Calculated properties

| Crystal | Space group | Case | experiment | Method | Remark | Result |
|---|---|---|---|---|---|---|
| Au7In6Sn2 | R3 | Sb-for-Sn substitution (Sb_Sn) (10-fold site), site fraction 1/4 | - | r2SCAN+SOC | - | DOS within ~0.4 eV of EF 0.357 states/eV per atom |
| La8Ge5Bi | I-4 | neutral Ge-site vacancy (V_Ge) (site 1 of 2), periodic cell with 28 atoms | - | HSE12+SOC | - | DOS within ~0.4 eV of EF 0.619 states/eV per atom |
| α-PbO2-type germanium oxide | - | Na-for-Ge substitution (Na_Ge), site fraction 1/16 | undoped GeO2 (rutile, P42/mnm): band gap = 4.68 eV | RS-DDH | doubtful | theoretical largest eigenvalue gap in the neighborhood of the Fermi level 2.190 eV |
| Hf5TaC6 | C2/m | (010) surface plane, film 4.9 angstroms in thickness | - | HSE06 | - | electron work function 3.5 eV |
| K4I3Cl | Pm-3m | - | - | LDA | - | direction-averaged hole mass mh (harmonic mean) 0.880 m₀; G_VRH 7.95 GPa; VRH-averaged elastic modulus E 20.64 GPa; highest zone-center phonon frequency of the computed cell 144.2 cm^-1; energy relative to the composition-weighted average of KCl and KI in their Fm-3m forms 39.42 meV per atom; Voigt-Reuss-Hill Poisson ratio ν_VRH 0.298 |
| Ag2Al3 | R-3m | (0001) surface plane, film 10.8 angstroms in thickness | - | OFR2 | - | DOS within ~0.2 eV of EF 0.406 states/eV per atom |
| V3Al | P4/mmm | Ta substituting for V (9-fold site), 16.7% Ta | - | r2SCAN+rVV10 | - | DOS within ~0.4 eV of EF 0.771 states/eV per atom |
| WMoSSe3 | P21/m | - | - | HSE06+D3 | - | cell length a 5.596 angstrom; lattice parameter b 3.234 angstrom; c-axis lattice parameter 13.01 angstrom; D_calc 7.743 g cm⁻³; mean distance to the closest neighbouring atom 2.446 angstrom; β (conventional cell) 90.47 deg |
| Ca6NiSb2 | P-62m | Pb-for-Sb substitution (Pb_Sb), site fraction 1/12 | - | r2SCAN | - | ΔE_sub 1.4 eV |
| chalcopyrite magnesium silicon arsenide | - | Sb-for-Si substitution (Sb_Si), site fraction 1/16 | undoped MgSiAs2 (I-42d): optical gap = 1.83 eV (at an unstated temperature) | PBEsol | - | theoretical largest eigenvalue gap in the neighborhood of the Fermi level 0.956 eV; theoretical HOMO-LUMO gap 0.000 eV |
| Ti3MoWRh | I4/mmm | - | - | PET-OMat-S (machine-learned potential) | - | volume 16 A^3/atom |
| TlAsTe2 | R3m | neutral As on the Te site (As_Te) (site 1 of 2), periodic cell with 28 atoms | - | r2SCAN | - | average outward displacement of the defect's nearest neighbors -0.290 angstrom; largest host-atom relaxation distance 0.291 angstrom |
| Ca4AsS2Cl | I4/mmm | P-for-As substitution (P_As), site fraction 1/4 | - | r2SCAN | - | theoretical largest eigenvalue gap in the neighborhood of the Fermi level 1.744 eV; theoretical HOMO-LUMO gap 1.744 eV |
| Ba2ZrFeO6 | Fm-3m | Sr-for-Ba substitution (Sr_Ba), site fraction 1/6 | - | PBEsol | - | cell length a 7.956 angstrom; average of the 12 shortest interatomic distances from the doping site 2.790 angstrom; ΔV_atom/V_atom -0.919 % |
| Hf2Ni2SiGe3 | Pm | - | - | HSE06 | - | theoretical band gap 0.0 eV |
| V2Si2O7 | Fd-3m | N-for-O substitution (N_O) (next to 2 Si), site fraction 1/28 | - | r2SCAN | - | net spin magnetisation per cell 15 Bohr magnetons; largest atomic spin magnetic moment 1.689 Bohr magnetons |
| Cs2PdTeO6 | P-3m1 | (11-20) surface, 6.4 Å film | - | vdW-DF2 | - | E_vac − E_CBM 3.7 eV |
| Co4Ga3Sn | R-3m | neutral Co-site vacancy (V_Co) (next to 6 Co, 7 Ga and 1 Sn), periodic cell with 32 atoms | - | PBEsol | doubtful | net spin magnetisation per cell 4.742 Bohr magnetons |
| Sc3Ir2Cu | P4/mmm | (110) surface plane, film 6.7 angstroms in thickness | - | r2SCAN | - | surface energy per unit area 1.7 J m-2 |
| In5Al3PSb7 | Pm | neutral In-site vacancy (V_In) (site 4 of 5), 32-atom cell, chemical potentials of the pure elements | - | PET-OMAD-S+D3(BJ) (machine-learned potential) | - | formation energy E_f 2.4 eV |
| MgGa2SnO6 | R3 | neutral Mg vacancy, 40-atom cell | - | HSE06 | - | theoretical largest eigenvalue gap in the neighborhood of the Fermi level 2.701 eV; theoretical HOMO-LUMO gap 0.398 eV; net spin magnetisation per cell 2 Bohr magnetons; largest atomic spin magnetic moment 0.351 Bohr magnetons |
| Mn2Rh3Sb | P-3m1 | (10-10) surface plane, film 15.0 angstroms in thickness | - | PBEsol | - | magnetic moment 1.5 Bohr magnetons per atom |
| NbV2C2 | R-3m | (11-20) surface plane, film 9.0 angstroms in thickness | - | SevenNet-0 (machine-learned potential) | - | surface energy per unit area 2.8 J m-2 |
| CsAcS2 | R-3m | P-for-S substitution (P_S), site fraction 1/14 | - | PET-OMat-S (machine-learned potential) | - | ΔE_sub 3.2 eV |